Formula	Symmetry	Functional	Remark	Result	lab value
Sr7Al12TaO24Se2	P1	r2SCAN meta-GGA	the magnetic order is undecided	largest site-resolved magnetic moment 0.34 μ_B; volume magnetization μ<sub>0M</sub> 0.01 T; ferromagnetic stabilization energy relative to the lowest competing magnetic order 0.0 meV per magnetic atom	-
Ag<sub>8</sub>Zn<sub>4</sub>MnSc<sub>3</sub>F<sub>28</sub>	Pm	r2SCANh	the magnetic order is undecided	largest site-resolved magnetic moment 3.29 μ_B; volume magnetization μ<sub>0M</sub> 0.08 T	-
Sr<sub>16</sub>Sc<sub>7</sub>GaW<sub>8</sub>O<sub>48</sub>	P-1	r2SCAN+U	the magnetic order is undecided	largest site-resolved magnetic moment 0.43 μ_B; volume magnetization μ<sub>0M</sub> 0.09 T; ferromagnetic stabilization energy relative to the lowest competing magnetic order 0.0 meV per magnetic atom	-
Fe<sub>4</sub>Co<sub>8</sub>GaSi<sub>3</sub>	R-3m	r2SCAN meta-GGA	-	largest site-resolved magnetic moment 3.06 μ_B; volume magnetization μ<sub>0M</sub> 1.51 T; absolute value of the spin polarization at E<sub>F</sub> 100 %; ferromagnetic stabilization energy relative to the lowest competing magnetic order 90 meV per magnetic atom	-
Ni<sub>2</sub>Co(PO<sub>4</sub>)<sub>2</sub>	P2<sub>1</sub>	r2SCAN+U	-	largest site-resolved magnetic moment 2.60 μ_B; volume magnetization μ<sub>0M</sub> 0.00 T; ferromagnetic stabilization energy relative to the lowest competing magnetic order -6 meV per magnetic atom	-
Lu<sub>8</sub>Y<sub>7</sub>VO<sub>24</sub>	P-3m1	r2SCAN0	the magnetic order is undecided	largest site-resolved magnetic moment 1.67 μ_B; volume magnetization μ<sub>0M</sub> 0.04 T; ferromagnetic stabilization energy relative to the lowest competing magnetic order 0.0 meV per magnetic atom	-
AgCrHfS4	Imma	r2SCAN meta-GGA	-	largest site-resolved magnetic moment 2.79 μ_B; volume magnetization μ<sub>0M</sub> 0.00 T; ferromagnetic stabilization energy relative to the lowest competing magnetic order -9 meV per magnetic atom	-
Nd<sub>2</sub>CoSb<sub>4</sub>	P-4m2	r2SCAN+rVV10	4f moments left out	largest site-resolved magnetic moment 1.54 μ_B; volume magnetization μ<sub>0M</sub> 0.00 T; absolute value of the spin polarization at E<sub>F</sub> 0.00 %; ferromagnetic stabilization energy relative to the lowest competing magnetic order -30 meV per magnetic atom	-
Co<sub>23</sub>Rh<sub>24</sub>AgAs<sub>24</sub>	Pm	r2SCAN meta-GGA	the magnetic order is undecided	largest site-resolved magnetic moment 1.05 μ_B; volume magnetization μ<sub>0M</sub> 0.23 T; absolute value of the spin polarization at E<sub>F</sub> 47 %; ferromagnetic stabilization energy relative to the lowest competing magnetic order 3 meV per magnetic atom	-
Y2Co17	R-3m	r2SCAN meta-GGA	-	largest site-resolved magnetic moment 1.96 μ_B; volume magnetization μ<sub>0M</sub> 1.40 T; absolute value of the spin polarization at E<sub>F</sub> 65 %; ferromagnetic stabilization energy relative to the lowest competing magnetic order 100 meV per magnetic atom	saturation magnetisation = 1.26 T (Th2Zn17 type)
La<sub>3</sub>MoSi<sub>6</sub>O<sub>18</sub>	P3	r2SCAN meta-GGA	the magnetic order is undecided	largest site-resolved magnetic moment 1.73 μ_B; volume magnetization μ<sub>0M</sub> 0.09 T; ferromagnetic stabilization energy relative to the lowest competing magnetic order 0.0 meV per magnetic atom	-
Mn<sub>3</sub>Pd	P-4m2	r2SCAN meta-GGA	-	largest site-resolved magnetic moment 3.97 μ_B; volume magnetization μ<sub>0M</sub> 0.00 T; absolute value of the spin polarization at E<sub>F</sub> 0.00 %; ferromagnetic stabilization energy relative to the lowest competing magnetic order -207 meV per magnetic atom	-
double perovskite Ba2MnWO6	-	HSE06 hybrid DFT	-	largest site-resolved magnetic moment 4.25 μ_B; volume magnetization μ<sub>0M</sub> 0.00 T; ferromagnetic stabilization energy relative to the lowest competing magnetic order -8 meV per magnetic atom	ordered moment = 4.5 μB (for Mn, give or take 0.1, at 2 K, by neutron diffraction, on a powder)
Lu<sub>7</sub>Y<sub>8</sub>MnO<sub>16</sub>(O<sub>2</sub>)<sub>8</sub>	P1	r2SCAN meta-GGA	the magnetic order is undecided	largest site-resolved magnetic moment 3.26 μ_B; volume magnetization μ<sub>0M</sub> 0.08 T; ferromagnetic stabilization energy relative to the lowest competing magnetic order 0.0 meV per magnetic atom	-
Ti5P3	P63/mcm	r2SCAN meta-GGA	the magnetic order is undecided	largest site-resolved magnetic moment 0.23 μ_B; volume magnetization μ<sub>0M</sub> 0.10 T; absolute value of the spin polarization at E<sub>F</sub> 22 %; ferromagnetic stabilization energy relative to the lowest competing magnetic order 1 meV per magnetic atom	-
Sr<sub>16</sub>TiV<sub>7</sub>O<sub>32</sub>	P4/mmm	r2SCAN+U	the magnetic order is undecided	largest site-resolved magnetic moment 0.79 μ_B; volume magnetization μ<sub>0M</sub> 0.02 T; ferromagnetic stabilization energy relative to the lowest competing magnetic order -56 meV per magnetic atom	-
Ni3Mo2O8(TeO3)	C2/m	r2SCAN+U	-	largest site-resolved magnetic moment 1.70 μ_B; volume magnetization μ<sub>0M</sub> 0.00 T; ferromagnetic stabilization energy relative to the lowest competing magnetic order -2 meV per magnetic atom	-
Mg2CrN3	Cmc21	r2SCAN+rVV10	-	largest site-resolved magnetic moment 0.90 μ_B; volume magnetization μ<sub>0M</sub> 0.17 T; ferromagnetic stabilization energy relative to the lowest competing magnetic order 5 meV per magnetic atom	-
Cu<sub>2</sub>Mg(PO<sub>4</sub>)<sub>2</sub>	P1	r2SCAN+U+rVV10	-	largest site-resolved magnetic moment 0.76 μ_B; volume magnetization μ<sub>0M</sub> 0.00 T; ferromagnetic stabilization energy relative to the lowest competing magnetic order -4 meV per magnetic atom	-
VS<sub>5</sub>	C2/c	r2SCAN+rVV10	-	largest site-resolved magnetic moment 1.04 μ_B; volume magnetization μ<sub>0M</sub> 0.00 T; absolute value of the spin polarization at E<sub>F</sub> 0.00 %; ferromagnetic stabilization energy relative to the lowest competing magnetic order -13 meV per magnetic atom	-
orthorhombic SmCrO<sub>3</sub>	-	r2SCAN+U	4f moments left out	largest site-resolved magnetic moment 2.38 μ_B; volume magnetization μ<sub>0M</sub> 0.00 T; ferromagnetic stabilization energy relative to the lowest competing magnetic order -37 meV per magnetic atom	-
Ba<sub>24</sub>Hf<sub>5</sub>ReO<sub>36</sub>	P-3	r2SCANh	the magnetic order is undecided	largest site-resolved magnetic moment 1.45 μ_B; volume magnetization μ<sub>0M</sub> 0.03 T	-
Re<sub>2</sub>FeSn	F-43m	r2SCAN meta-GGA	-	largest site-resolved magnetic moment 2.63 μ_B; volume magnetization μ<sub>0M</sub> 0.55 T; absolute value of the spin polarization at E<sub>F</sub> 16 %; ferromagnetic stabilization energy relative to the lowest competing magnetic order 7 meV per magnetic atom	-
Ti<sub>6</sub>Nb<sub>17</sub>MoO<sub>36</sub>	P1	r2SCAN+U	the magnetic order is undecided	largest site-resolved magnetic moment 0.80 μ_B; volume magnetization μ<sub>0M</sub> 0.01 T; ferromagnetic stabilization energy relative to the lowest competing magnetic order 0.0 meV per magnetic atom	-
Co2Ir3	R-3m	r2SCAN meta-GGA	-	largest site-resolved magnetic moment 2.01 μ_B; volume magnetization μ<sub>0M</sub> 0.00 T; absolute value of the spin polarization at E<sub>F</sub> 0.00 %; ferromagnetic stabilization energy relative to the lowest competing magnetic order -32 meV per magnetic atom	-
UCo<sub>3</sub>Si<sub>2</sub>	C2/m	GGA-PBEsol	the magnetic order is undecided	largest site-resolved magnetic moment 0.73 μ_B; volume magnetization μ<sub>0M</sub> 0.00 T; absolute value of the spin polarization at E<sub>F</sub> 0.00 %; ferromagnetic stabilization energy relative to the lowest competing magnetic order -2 meV per magnetic atom	-
HfVO<sub>4</sub>	P2/c	r2SCAN+U	-	largest site-resolved magnetic moment 0.78 μ_B; volume magnetization μ<sub>0M</sub> 0.00 T; ferromagnetic stabilization energy relative to the lowest competing magnetic order -1 meV per magnetic atom	-
Ti5TaC3	C2/m	r2SCAN meta-GGA	-	largest site-resolved magnetic moment 0.04 μ_B; volume magnetization μ<sub>0M</sub> 0.02 T; absolute value of the spin polarization at E<sub>F</sub> 10 %	-
beta-BaV<sub>2</sub>(P<sub>2</sub>O<sub>7</sub>)<sub>2</sub>	-	r2SCAN+U	the magnetic order is undecided	largest site-resolved magnetic moment 1.54 μ_B; volume magnetization μ<sub>0M</sub> 0.16 T; ferromagnetic stabilization energy relative to the lowest competing magnetic order 0.0 meV per magnetic atom	-
MnNi<sub>4</sub>Al<sub>3</sub>	R-3m	r2SCAN meta-GGA	the magnetic order is undecided	largest site-resolved magnetic moment 3.63 μ_B; volume magnetization μ<sub>0M</sub> 0.00 T; absolute value of the spin polarization at E<sub>F</sub> 0.00 %; ferromagnetic stabilization energy relative to the lowest competing magnetic order -6 meV per magnetic atom	-
PbCo7B16O32	C2	r2SCAN+U	-	largest site-resolved magnetic moment 2.66 μ_B; volume magnetization μ<sub>0M</sub> 0.08 T; ferromagnetic stabilization energy relative to the lowest competing magnetic order -3 meV per magnetic atom	-
CaSc2O	R-3m	r2SCAN meta-GGA	-	largest site-resolved magnetic moment 0.18 μ_B; volume magnetization μ<sub>0M</sub> 0.00 T; absolute value of the spin polarization at E<sub>F</sub> 0.00 %; ferromagnetic stabilization energy relative to the lowest competing magnetic order -17 meV per magnetic atom	-